DFT results

We ran r²SCAN on ZnAlON (No. 26) and found that its average volume per atom is 11.0 Å^3/atom.

When Ag2HgGeSeS3 (Cm) is calculated with r²SCAN, the average volume per atom is 23.9 Å^3/atom.

We ran r2SCANh on Ga16Ge8OS7 (No. 1) (spin-restricted) and found that its average volume per atom is 21.6 Å^3/atom.

When Ba4In2Te2Se5 (No. 127) is calculated with r2SCAN+rVV10, the average volume per atom is 32.3 Å^3/atom.

We ran r2SCAN+rVV10 on Zn4MnTe4S (I-4) and found that its average volume per atom is 26.6 Å^3/atom.

When LiMnI3 (No. 12) is calculated with r2SCAN+U+rVV10, the average volume per atom is 35.6 Å^3/atom.

When Ba2Ca2P3 (No. 12) is calculated with r2SCAN+rVV10, the average volume per atom is 30.3 Å^3/atom.

When CaFe(CO3)2 (No. 2) is calculated with r2SCAN+U, the average volume per atom is 11.0 Å^3/atom.

We ran r²SCAN on Ga4GeC4 (P63mc) and found that its average volume per atom is 12.3 Å^3/atom.

When Li2SnSe3 (No. 9) is calculated with r2SCAN+rVV10, the average volume per atom is 25.2 Å^3/atom. Experiment gives it a volume of 25.08 Å³/atom (173 K, diffraction).

When Mg3In2Se6 (R3) is calculated with r2SCAN+rVV10, the average volume per atom is 27.7 Å^3/atom.

We ran r2SCAN+rVV10 on AuCu3-type YIn3 and found that its average volume per atom is 24.1 Å^3/atom. Experiment gives it a volume of 24.33 Å³/atom (diffraction).

We ran r2SCANh on Ca8In15AsO32 (No. 166) (spin-restricted) and found that its average volume per atom is 14.1 Å^3/atom.

When Mn4Fe2Ga3 (No. 164) is calculated with r²SCAN, the average volume per atom is 13.6 Å^3/atom.

We ran r²SCAN on Sm2PbO (P4/nmm) and found that its average volume per atom is 24.1 Å^3/atom.

We ran HSE06 on CaZnSeS (No. 156) and found that its average volume per atom is 27.3 Å^3/atom.

We ran r2SCAN+rVV10 on TlSeS2 (No. 1) and found that its average volume per atom is 28.1 Å^3/atom.

We ran HSE06 on AlSiCN (No. 156) and found that its average volume per atom is 10.3 Å^3/atom.

We ran r2SCAN+U on Co8AlB15O32 (No. 1) and found that its average volume per atom is 8.1 Å^3/atom.

We ran r2SCAN+rVV10 on TiGeO4 (No. 113) and found that its average volume per atom is 9.8 Å^3/atom.

We ran r2SCAN+rVV10 on Pb2UTeO8 (No. 14) and found that its average volume per atom is 14.7 Å^3/atom. Experiment gives it a volume of 14.77 Å³/atom (296 K, diffraction).

We ran r2SCAN+rVV10 on Cd2ZnTe3 (No. 44) and found that its average volume per atom is 32.3 Å^3/atom.

We ran r²SCAN on BiSb2Te3 (P-3m1) and found that its average volume per atom is 34.5 Å^3/atom.

When cubic perovskite CaSnO3 (Pm-3m) (no spin) is calculated with r²SCAN, the average volume per atom is 12.9 Å^3/atom. In experiments on CaSnO3 (Pm-3m), the volume is 10.97 Å³/atom (diffraction).

We ran r2SCANh on Mg8Cd4Zn4OS15 (Cm) and found that its average volume per atom is 21.6 Å^3/atom.

When Mg13In3 (No. 187) is calculated with r²SCAN, the average volume per atom is 22.3 Å^3/atom.

We ran r²SCAN on cubic Laves phase TmPt2 and found that its average volume per atom is 18.2 Å^3/atom. In experiments on it, the volume is 17.97 Å³/atom (diffraction).

We ran r2SCAN+rVV10 on Bi2MgS4 (No. 227) and found that its average volume per atom is 25.9 Å^3/atom.

We ran r²SCAN on Mg16FeCo15Ge16 (No. 121) and found that its average volume per atom is 15.3 Å^3/atom.

We ran r2SCAN+rVV10 on CaY (No. 166) and found that its average volume per atom is 37.0 Å^3/atom.

When PdV2O6 (C2/c) is calculated with r2SCAN+U, the average volume per atom is 13.9 Å^3/atom.

We ran r2SCAN+rVV10 on Ga2GeO5 (No. 58) and found that its average volume per atom is 12.2 Å^3/atom.